Computed values

SiSeI2 in C2/m
functional: rSCAN
remark: doubtful: it includes the strain energy of another functional's geometry
formation enthalpy: -0.03 eV per atom

BeCaO4 in P2_1/c
functional: DFT (PBEsol)
formation enthalpy: -1.60 eV per atom

Bi2GeSe2Te2 in Pmm2
functional: DFT (r2SCAN)
remark: doubtful: it includes the strain energy of another functional's geometry
formation enthalpy: -0.14 eV per atom

Eu2Cu3P4 in Ibam
functional: PBE+U
formation enthalpy: -0.65 eV per atom

C4NbTi3 in P-43m
functional: DFT (LDA)
formation enthalpy: -0.11 eV per atom

CNTi2 in C2/m
functional: DFT (r2SCAN)
formation enthalpy: -1.55 eV per atom

AlCHfW in P-6m2
functional: DFT (PBE)
remark: doubtful: it includes the strain energy of another functional's geometry
formation enthalpy: -0.39 eV per atom

O4RuW in P-6m2
functional: r²SCAN+D3(BJ)-ATM
remark: doubtful
formation enthalpy: -1.26 eV per atom

Y2GaVO7 in Cm
functional: DFT (LDA)
remark: doubtful: it includes the strain energy of another functional's geometry
formation enthalpy: -3.12 eV per atom

Co2Fe3Ni in P-3m1
functional: optB86b-vdW
remark: doubtful: it includes the strain energy of another functional's geometry
formation enthalpy: 0.03 eV per atom

Al4N5Y in I4/m
functional: DFT (LDA)
remark: doubtful: it includes the strain energy of another functional's geometry
formation enthalpy: -1.52 eV per atom

SiC in P63/mmc
functional: PBE+D2
remark: doubtful: it includes the strain energy of another functional's geometry
formation enthalpy: 0.33 eV per atom
expt.: SiC (F-43m): formation enthalpy = -73.1 kJ/mol, or -0.379 eV per atom (give or take 0.033, at 298 K)

Sn4SSe3 in Pm
functional: DFT (PBE)
remark: doubtful: it includes the strain energy of another functional's geometry
formation enthalpy: -0.43 eV per atom

NbSe5Ta in I4mm
functional: DFT (PBE)
formation enthalpy: -0.30 eV per atom

AsGa2InP2 in Imm2
functional: DFT (PBE)
formation enthalpy: -0.32 eV per atom

N2VZr in P-6m2
functional: PET-OMat-S (machine-learned potential)
formation enthalpy: -1.28 eV per atom